formula  space group  case  experiment  theory  remark  result
TlCs2Cl3  #71  -  -  r2SCAN  -  energy of formation -1.86 eV per atom
AlInAsSb  #123  fixed InGaAsSb cell  -  r2SCAN  -  mean distance to the nearest neighbour 2.846 Å; mean distance from the Al site to its 6 nearest neighbours 2.870 Å
NaScSn2O6  P4/mmm  -  -  r2SCAN  -  mean electron mass 0.36 electron masses
RbPtO6I  P-31c  -  -  SevenNet-0 (machine-learned potential)  -  bulk modulus 46 GPa
WPd2NiGe2  P-4m2  -  -  SCAN  -  calculated band gap 0.00 eV
NiMo2W  #123  -  -  MACE-MPA-0 (machine-learned potential)  -  energy of formation 0.10 eV per atom
NiSb4Te7  P-3m1  -  -  PET-OMat-S (machine-learned potential)  doubtful: it includes the strain energy of another functional's geometry  energy of formation -0.09 eV per atom
Sn4CuAuNi2  #149  -  -  PET-OMat-S (machine-learned potential)  -  energy of formation -0.18 eV per atom
NiRu2HfGe2  #115  -  -  PBEsol  -  energy of formation -0.27 eV per atom
Al5RhTa  #123  -  -  PBEsol  -  density of states within about 0.2 eV of the Fermi level 0.462 states/eV per atom; shear modulus (Hill average) 67.51 GPa; Young's modulus (Hill average) 173.8 GPa; elastic constant C11 227.6 GPa; elastic constant C12 71.22 GPa; elastic constant C13 96.86 GPa
SnHf2S4Te2  #156  -1.6% isotropic strain within the (0001) plane  -  r2SCAN+D3(BJ)  -  density of states within about 0.2 eV of the Fermi level 0.227 states/eV per atom; energy relative to the unstrained cell 6.111 meV/atom; mean in-plane stress, positive in tension -2.400 GPa
SrBi3Fe3TiO12  R3  -  -  HSE06  -  calculated band gap 2.99 eV
TaW5Nb4  #123  -  -  LDA  -  density of states within about 0.2 eV of the Fermi level 0.660 states/eV per atom
CaSrTe4  #125  uniaxial strain ε = +0.8% along [110]  -  HSE06  -  calculated band gap 0.76 eV
InGa3P2Sb2  Cmm2  on the lattice of InAl3P2Sb2  -  r2SCAN  -  calculated band gap 0.15 eV
BiIn3Au2Pd10  #47  -  -  HSE06  -  calculated band gap 0.00 eV
TiHfFeLiO6  #146  -  -  HSEsol  -  net moment 0.50 μB per atom
AlFeCo2  #225  -  saturation moment per atom 1.323 μB (L2_1 Heusler, partly disordered, SQUID magnetometry)  TM  -  net moment 1.25 μB per atom
stannite SnCdCu2Te4  -  uniaxial strain ε = +3% along [110]  -  r2SCAN  -  mean transverse strain -0.898 %
Zr2TiSn2Se10  P3m1  -0.8% uniaxial strain along [1-100]  -  HSE06+D3  -  calculated band gap 0.81 eV
C6H6Cl6FeO9Ru2  #2  -  a = 6.91, b = 11.773, c = 12.556 Å (single crystal, 120 K, single-crystal X-ray diffraction, on the paper's own axes)  r2SCAN+rVV10  -  lattice constant a 6.741 Å; lattice constant b 11.69 Å; lattice constant c 12.41 Å; density 2.488 g/cm³; mean distance to the nearest neighbour 1.412 Å; shortest distance from H to its first shell of neighbours 0.973 Å
Ag6Au2As  #71  -  -  PET-OMAD-S (machine-learned potential)  -  volume 16.9 Å³ per atom
Rb3Nb2S11  C2/c  -  -  r2SCAN  doubtful: the differences between the cells may be largely numerical noise or rounding  mean electron mass 3.77 electron masses
Sn8PdCoLa4  #8  -  -  PET-OMat-S (machine-learned potential)  -  volume 26.9 Å³ per atom